Compound & Symmetry & Case & Method & Remark & Result & observed \\
\hline
ordered Cs$_{0.2}$K$_{0.8}$Cl & Pmmn, no. 59 & - & r2SCAN+rVV10, harmonic & - & softest optical mode frequency at the Γ point (r2SCAN, negative for an unstable mode) 15 cm-1; r2SCAN frequency of the highest-lying Γ phonon before the LO-TO correction 208 cm-1; r2SCAN frequency of the softest cell-doubling mode (imaginary shown as negative) 10 cm-1; largest-magnitude imaginary frequency in the r2SCAN phonon spectrum (shown as negative, 0 if none) 0 cm-1; maximum phonon frequency (r2SCAN) 216 cm-1; average phonon frequency (r2SCAN) 113 cm-1 & - \\
Co$_{2}$F$_{3}$ & C2/c, no. 15 & - & r2SCAN+U & - & enthalpy of formation -1.7 eV per atom & - \\
ClO$_{3}$RbU & P2$_{1}$/m, no. 11 & - & DFT (r2SCAN) & - & cell volume per atom 21 Å³ per atom & volume = 20.88 Å³/atom (296 K, diffraction) \\
BiAsO4 & I41/a & - & r2SCAN+rVV10 & - & enthalpy of formation -1.5 eV per atom & BiAsO4 (phase not stated): formation enthalpy = -795.21 kJ/mol (298.15 K) \\
AuK$_{3}$Se$_{2}$ & R-3c, no. 167 & - & DFT (r2SCAN) & - & net magnetization 0.0 μB per atom & - \\
MnPdPt$_{2}$ & P4/mmm, no. 123 & - & r2SCAN+rVV10 & - & cell volume per atom 15 Å³ per atom & - \\
LiNi2FeO4 & I4/mmm & - & r2SCAN+rVV10 & - & computed band gap E$_{g}$ 1.5 eV & - \\
Br$_{6}$CaTl$_{4}$ & P4/mnc, no. 128 & - & r2SCAN+rVV10 & - & net magnetization 0.0 μB per atom & - \\
Er$_{3}$Li$_{3}$Sb$_{4}$ & I-43d, no. 220 & - & DFT (r2SCAN) & 4f levels left out & computed band gap E$_{g}$ 0.5 eV & - \\
As$_{2}$Ir$_{4}$KSi & P4/mmm, no. 123 & spin polarisation off & DFT (r2SCAN) & - & cell volume per atom 19 Å³ per atom & - \\
Mn$_{5}$O$_{12}$Sb$_{2}$ & I4$_{1}$/acd, no. 142 & - & DFT (r2SCAN) & - & calculated density 5.47 g/cm3; signed distance to the hull of all other phases (positive above) 145 meV atom⁻¹; energy of cohesion 4.66 eV per atom & - \\
F$_{6}$KScTl$_{2}$ & I4/m, no. 87 & - & DFT (r2SCAN) & - & cell volume per atom 18 Å³ per atom & - \\